Simulation summary

According to r2SCAN, AgCrS4Ti (I212121, #24) has a mean atomic volume of 19.2 Å³ per atom. At the HSE06 level, MnO8Rb2Sn3 (R3m, #160) shows a mean atomic volume of 17.2 Å³ per atom. At the LAK level, pseudocubic P4Si3 (P-43m, #215) shows a mean atomic volume of 19.3 Å³ per atom. At the r2SCAN+rVV10 level, ordered Sr0.5Ca0.5P (P-62m, #189) shows a mean atomic volume of 26.0 Å³ per atom. According to r2SCAN, V25O32 (C2) has a mean atomic volume of 10.2 Å³ per atom. At the PBEsol level, CCr2Ir2 (R-3m, #166) shows a mean atomic volume of 11.1 Å³ per atom. Experiment gives GeF4 (I-43m) a volume of 16.50 Å³/atom (diffraction). According to r2SCAN+rVV10, GeF4 (I-43m) has a mean atomic volume of 14.6 Å³ per atom. Experimentally, CuLiO (I4/mmm) has a volume of 11.50 Å³/atom (diffraction). According to r2SCAN, CuLiO (I4/mmm, #139) has a mean atomic volume of 11.2 Å³ per atom. At the r2SCAN+U level, F5MnSr (C2/c, #15) shows a mean atomic volume of 16.1 Å³ per atom. According to r2SCAN, FeSbTe (P21/c) (no spin) has a mean atomic volume of 20.5 Å³ per atom. According to OFR2, B2 CoTi has a mean atomic volume of 13.3 Å³ per atom. According to r2SCAN+rVV10, ordered Cs0.5Li0.5LaS2 (Cmcm, #63) has a mean atomic volume of 27.8 Å³ per atom.